Computed values

GaHfS4Cl (Pmmn, orthorhombic); r2SCAN+rVV10; density ρ: 4.59 g/cc; energy relative to the most stable decomposition products: 83 meV per atom; atomisation energy per atom: 4.53 eV per atom
anti-bixbyite Mg3P2; r²SCAN; ΔHf: -0.8 eV per atom; vs experimental value: formation enthalpy -464.42 kJ/mol (298 K)
TlPSe2S (Immm), start: r²SCAN; GW (G₀W₀@r2SCAN); computed band-gap energy: 2.2 eV
YCo2B2 (I4/mmm, tetragonal); GGA-PBEsol; phonon-limited electrical resistivity at room temperature in the lowest-resistivity direction: 8.10 uOhm cm; resistivity anisotropy ρ_max/ρ_min: 1.76; phonon-limited electrical resistivity at 77 K from the Ziman formula: 1.02 uOhm cm; temperature coefficient of the phonon-limited resistivity at room temperature: 0.435 % per K; τ_Drude(300 K): 21.9 fs; unscreened plasma energy ħω_p calculated with the PBEsol functional: 4.43 eV
Li2PdAu (Fm-3m, cubic); r²SCAN; ΔHf: -0.5 eV per atom
sellaite (MgF2); r2SCAN+rVV10; volume per atom: 11 Å³ per atom; vs experimental value: volume 10.88 Å³/atom (diffraction)
SrAu5 (P6/mmm); r2SCAN+rVV10, from the optical spectrum; ħω_p (Drude): 6.19 eV
CsRb2 (P-3m1, trigonal); r²SCAN; density ρ: 1.63 g/cc; atomisation energy per atom: 0.73 eV per atom
Au2InPb3 (P-4m2, tetragonal); linear response in PBEsol; electron-phonon coupling strength: 0.72
Lu2CSb (P63/mmc, hexagonal); PBEsol, at 300 K with vibrations; atomic volume at room temperature with phonon contributions (PBEsol): 19.74 Å³ per atom
Sr2Pd2GeP (P-6m2, hexagonal); GGA-PBEsol; ΔHf: -0.9 eV per atom
LiF (P63/mmc, hexagonal); r²SCAN; volume per atom: 9 Å³ per atom; vs experimental value: LiF (Fm-3m): volume 8.17 Å³/atom (diffraction)
ZrCl3 (P63/mcm); GGA-PBE; magnetic moment per atom: 0.0 μB per atom
TeO2 (Fdd2); r²SCAN; ΔHf: -1.0 eV per atom; vs experimental value: TeO2 (P41212): formation enthalpy -78 kcal/mol, or -1.13 eV/atom (298 K)
RaTiN2 (P4/nmm, tetragonal), temperature: 300; Boltzmann equation in PBEsol; directionally averaged lattice thermal conductivity κl at room temperature from the phonon BTE with PBEsol force constants: 7.19 W/m·K
Lu2Ni2Pb (Cmmm, orthorhombic); r2SCAN+rVV10; volume per atom: 19 Å³ per atom